Calculated properties

r2SCAN meta-GGA gives the (10-12) surface of SrAl3 (P63/mmc) a vacuum work function of 3.00 eV.

r2SCAN meta-GGA gives Fe4Co3Pt (Im-3m, no. 229) a magnetic moment of 2.31 μ_B/atom.

r2SCAN meta-GGA predicts that sulvanite-type Cu3TaS4 (P-43m) has an atomic volume of 20.7 Å³/atom.

r2SCAN+U predicts that Cu2V4O11 (C2/m, no. 12) has a computed minimum direct band gap of 0.28 eV.

r2SCAN meta-GGA gives the (001) surface of LaCoGe (P4/nmm) (no spin) a surface formation energy of 0.39 J/m².

r2SCAN meta-GGA predicts that Ir7Al6Si8 (Im-3m, no. 229) has a magnetic moment of 0.00 μ_B/atom.

r2SCAN+rVV10 predicts that ZnSiF6 (R-3) has a ρ_calc of 4.05 g/cc, a ΔE vs. competing phases of -46 meV per atom and a cohesive energy per atom of 4.60 eV/atom.

r2SCAN meta-GGA predicts that lead dioxide (Pbca, no. 61) has an atomic volume of 12.7 Å³/atom. Experimentally, PbO2 (P42/mnm) has a volume of 13.88 Å³/atom (diffraction).

r2SCAN meta-GGA gives WPt3 (C2/m, no. 12) a K0 of 303 GPa.

HSE06+D3 gives CsSiBr3 (R3m, no. 160) a computed band gap of 1.48 eV.

the study of adsorption in HSE06+D4 (starting from r2SCAN's structures) gives Ni2CuZn2Ga (103) (P4/mmm, no. 123) a H* adsorption energy ΔE_ads (hybrid DFT, HSE06+D4) of -0.54 eV, a CH3 adsorption energy (HSE06+D4) of 0.69 eV and a HSE06-D4 adsorption energy of H relative to that of CH3 of -1.23 eV.

r2SCAN meta-GGA predicts that Sc5PS4 (Immm, no. 71) has a K0 of 105 GPa.

RPBE gives LiCu3Si (001) (Cmcm, no. 63) a DFT-RPBE adsorption energy E_ads of N of 0.49 eV.

DFT (PBEsol) predicts that Cs3Ga13As10 (R-3) has an atomic volume of 24.4 Å³/atom.

r2SCAN meta-GGA predicts that Ni5Al4As2 (P-3m1, no. 164) has a ρ_calc of 5.89 g/cc, a ΔE vs. competing phases of 76 meV per atom, a cohesive energy per atom of 4.43 eV/atom and a density of states at the Fermi level of 0.39 per eV per atom.

r2SCAN+U gives CaV7O8 (C2/m, no. 12) a maximum local magnetic moment of 2.22 μB, a μ0M of 0.00 T and an E(lowest non-FM order) − E(FM) of -265 meV per magnetic atom.

r2SCAN meta-GGA predicts that strontium borophosphate (P3_121, no. 152) has a rigidity modulus of 60 GPa and a modulus of elasticity in tension of 149 GPa.

HSE06 hybrid DFT gives TaO(BO3) (Imma, no. 74) a computed minimum direct band gap of 4.81 eV.

HSE06 hybrid DFT gives SnGe2Si (I-42d, no. 122) a computed minimum direct band gap of 1.06 eV.

r2SCAN meta-GGA predicts that Sm12ScPd11AgSn11 (Amm2, no. 38) has a ΔE vs. competing phases of 28 meV per atom and a density of states at the Fermi level of 0.40 per eV per atom.

r2SCAN+rVV10 gives TlY2Cl7 (001) (P2_1/c, no. 14) a VBM depth below vacuum of 7.66 eV.

RPA, on RPBE's structures gives Ni3Pd (0001) (P6_3/mmc, no. 194) a ΔE_H* (RPA) of -0.52 eV.

r2SCAN meta-GGA gives PbBe2(PO4)2 (P21/c) a K0 of 76 GPa.

HSE06 hybrid DFT predicts that HfTa7O20 (P1, no. 1) has a computed band gap of 1.71 eV.